Simulation summary

| Crystal | Symmetry | Method | Remark | Result | lab value |
|---|---|---|---|---|---|
| Ca4PrO(BO3)3 | Cm | revPBE | of the electrons alone, at long wavelengths | RI 1.78; birefringence 0.0400 | - |
| orthoferrite YbFeO3 | Pnma | RPBE | - | spin moment of ytterbium 0.52 Bohr magnetons; spin moment of iron 3.17 Bohr magnetons | - |
| perovskite KCuF3 | I4/mcm | HSEsol | - | calculated smallest direct band-gap energy E_g,dir 4.37 eV | - |
| zinc-blende BP | F-43m | r2SCAN-L | - | TO(Γ) frequency 802 1/cm | zone-centre TO phonon 98.8 meV |
| BaSn5 | P6/mmm | PBE0 | - | unit cell dimension a 5.335 Å; cell length c 7.228 Å | a = 5.37, c = 7.097 Å (hexagonal, single crystal, 300 K, single-crystal X-ray diffraction) |
| spinel LiTi2O4 | Fd-3m | PBE | - | magnetic moment 0.00 μ_B/atom | - |
| rocksalt LaN | Fm-3m | BLYP | - | longitudinal velocity of sound 5.55 km s⁻¹; transverse speed of sound 3.14 km s⁻¹; T_Debye 385 K | Debye temperature 300 K (B1, calorimetric, computed per mole of metal atoms, not per mole of all atoms, low-temperature specific heat) |
| Bi2Ga4O9 | Pbam | revTPSS | - | compression modulus 91 GPa | bulk modulus 102 GPa (synchrotron powder XRD in diamond anvil cell) |